Simulation summary

| compound | symmetry | case | theory | remark | result | lab value |
|---|---|---|---|---|---|---|
| Rb₂MgSnO₄ | No. 82 | - | r²SCAN | - | theoretical electronic band gap 3.34 eV | - |
| Ru₂NbSn(2 1 3) slab | No. 139 | - | r²SCAN | - | WF 3.96 eV | - |
| A15 Nb₃Pt | - | - | r²SCAN | - | E_f -0.46 eV/atom | - |
| Y₄Ir₅ | No. 194 | - | r²SCAN | - | ρ_calc 11.49 g/cc; formation energy ΔE_cp relative to the most competing phases 184 meV/atom; cohesion energy 6.47 eV/atom; density of states at the Fermi energy 0.64 per eV per atom | - |
| RbY5Te14 | P21/m | - | r2SCAN+rVV10 | - | E_f -1.18 eV/atom | - |
| CaPuO₄ | No. 166 | - | PBEsol | - | ρ_calc 7.86 g/cc; formation energy ΔE_cp relative to the most competing phases -51 meV/atom; density of states at the Fermi energy 1.04 per eV per atom | - |
| As₂Te₃ | No. 163 | - | HSE06 | - | theoretical direct band gap 0.79 eV | As2Te3 (C2/m): band gap = 0.43 eV |
| Li₇VAs₄ | No. 15 | - | r2SCAN+rVV10 | - | E_f -0.76 eV/atom | - |
| Hf6BiTe | P4/mmm | face: (0 0 1) | a learned potential, on slabs that it relaxed and DFT didn't | - | area-weighted surface energy of the Wulff shape (MLIP-relaxed slabs, no DFT relaxation) 1.46 J/m2; area fraction of the dominant facet family in the Wulff shape (MLIP-relaxed slabs, no DFT relaxation) 28 %; Wulff shape flatness (MLIP-relaxed slabs, no DFT relaxation) 1.47; Wulff shape elongation (MLIP-relaxed slabs, no DFT relaxation) 1; equilibrium morphology sphericity (slabs optimised by ML potential, not by DFT) 0.92; area fraction of {001} facets in the Wulff shape (MLIP-relaxed slabs, no DFT relaxation) 28 % | - |
| LaY₂Ag₃F₁₂ | No. 143 | - | r²SCAN | - | STH binding energy 1.69 eV; hole polaron level above the VBM 3.43 eV | - |
| beta-Ag₂Te | No. 14 | - | r²SCAN | - | magnetic moment per atom 0.00 Bohr magnetons per atom | - |
| Li₃Cu₃Zn₂Al₆S₁₄ | No. 21 | - | HSE06 | - | theoretical direct band gap 3.23 eV; ρ_calc 2.94 g/cc; formation energy ΔE_cp relative to the most competing phases 35 meV/atom | - |
| MgAlSnN3 | Cc | - | HSE06 | - | magnetic moment per atom 0.00 Bohr magnetons per atom | - |
| SiC | No. 187 | - | HSE06 | - | theoretical direct band gap 3.00 eV; ρ_calc 3.18 g/cc | SiC (3C, F-43m): smallest direct gap = 6.0 eV (298 K); SiC (α, P63mc): density = 3.2 g/cm³ (ceramic, sintered) |
| NaMg2GaTe4 | Pc | - | the study of doping limits (r2SCAN+rVV10, against HSE06's band edges) | - | p-type pinning level E_pin − E_VBM 0.97 eV; depth of the n-type pinning level below the bottom of the conduction band 0.84 eV; min(n-type doping limit below CBM, p-type doping limit above VBM) 0.84 eV | - |
| orthorhombic Ruddlesden–Popper La₄Ni₃O₁₀ | No. 64 | - | r²SCAN | the magnetic order is undecided | magnetic moment per atom 0.24 Bohr magnetons per atom | - |
| Ta₂WC₂ | No. 62 | - | r²SCAN | - | ρ_calc 15.39 g/cc; formation energy ΔE_cp relative to the most competing phases 57 meV/atom; cohesion energy 8.31 eV/atom; density of states at the Fermi energy 0.39 per eV per atom | - |
| Mg₃Zn₁₂AlOF₃₁ | No. 1 | - | r2SCAN+rVV10 | - | elastic shear modulus 39 GPa; elastic modulus 106 GPa | - |
| Li₂Pb₂TeSe₂ | No. 166 | - | r2SCAN+rVV10 | - | elastic shear modulus 25 GPa; elastic modulus 62 GPa | - |
| Ti₆CCl₁₄ | No. 64 | - | r2SCAN+U | - | cell volume per atom 22.6 Å3/atom | - |
| Al₅As₃S₃ | No. 24 | Ge_As | the study of a defect (r2SCAN+rVV10, against HSE06's band edges, with one trapped carrier's self-interaction removed) | - | defect formation energy at mid-gap under the most favorable growth conditions 0.90 eV | - |
| CoCu7Al6 | R-3m | - | r²SCAN | - | magnetic moment per atom 0.00 Bohr magnetons per atom | - |
| Bi₂O₂Te | No. 164 | - | HSE06 | - | theoretical electronic band gap 1.14 eV | - |
| Li₉Ti₂₀N₃₀ | No. 5 | - | r²SCAN | - | E_f -1.56 eV/atom | - |